First-principles data

PBEsol predicts that Au2SiPSb (Amm2) has an energy of formation of 0.20 eV/atom.

rev-vdW-DF2 gives GeSi4C5 (R3m) (remark: doubtful: it includes the strain energy of another functional's geometry) an energy of formation of -0.13 eV/atom.

TPSS gives PtLaGe (I4_1md) (remark: doubtful: it includes the strain energy of another functional's geometry) an energy of formation of -1.07 eV/atom.

PBEsol predicts that CaCd4La (F-43m) has an energy of formation of -0.34 eV/atom.

WC gives InN (remark: doubtful: it includes the strain energy of another functional's geometry) an energy of formation of -0.15 eV/atom. In the lab, InN (P63mc) shows a formation enthalpy of -4.6 kcal/mol, or -0.0997 eV/atom (wurtzite, 298 K).

LDA predicts that ordered CuS0.5Se0.5 (P4mm) has an energy of formation of -0.13 eV/atom.

r2SCAN gives TaSi4C5 (R3m) (remark: doubtful: it includes the strain energy of another functional's geometry) an energy of formation of -0.19 eV/atom.

PBE predicts that WTaCN (P3m1) (remark: doubtful: it includes the strain energy of another functional's geometry) has an energy of formation of -0.38 eV/atom.

PET-OMat-S (machine-learned potential) gives antiperovskite MgCo3C (Pm-3m) an energy of formation of -0.10 eV/atom.

PBE+D3(BJ) gives β-InSe an energy of formation of -0.48 eV/atom. In the lab, InSe (R3m) shows a formation enthalpy of -118 kJ/mol (at 298 K).

PBE predicts that RuAlBi2O6 (R3) has an energy of formation of -1.46 eV/atom.

r2SCAN predicts that Sn2ZrTiO6 (Pmm2) (remark: doubtful: it includes the strain energy of another functional's geometry) has an energy of formation of -2.56 eV/atom.

PBEsol predicts that ZrSr2GeO6 (Fm-3m) has an energy of formation of -2.89 eV/atom.

PET-OMat-S (machine-learned potential) predicts that Al9NiTaTi (Fmm2) has an energy of formation of -0.26 eV/atom.

rev-vdW-DF2 predicts that CdSiPCl (P3m1) has an energy of formation of 0.01 eV/atom.

LDA predicts that Pb2CaSrO6 (I-42m) has an energy of formation of -1.98 eV/atom.

rev-vdW-DF2 gives InGe (P63/mmc) (remark: doubtful: it includes the strain energy of another functional's geometry) an energy of formation of 0.22 eV/atom.

rev-vdW-DF2 predicts that SnSi5Ge6 (Cm) (remark: doubtful: it includes the strain energy of another functional's geometry) has an energy of formation of 0.08 eV/atom.

TPSS gives Ni3Pt3GeSi2 (P-6) (remark: doubtful: it includes the strain energy of another functional's geometry) an energy of formation of -0.57 eV/atom.

vdW-DF predicts that Sn4PbS5 (I4/mmm) has an energy of formation of -0.62 eV/atom.

vdW-DF-cx predicts that ZnCdSSe (P3m1) has an energy of formation of -0.67 eV/atom.

SevenNet-l3i5 (machine-learned potential) gives KTl2AsO4 (I-42m) an energy of formation of -1.24 eV/atom.

PBE predicts that Ga2PtLi (Fm-3m) has an energy of formation of -0.62 eV/atom.

PBEsol predicts that VFeLa2O6 (P4/mmm) has an energy of formation of -2.77 eV/atom.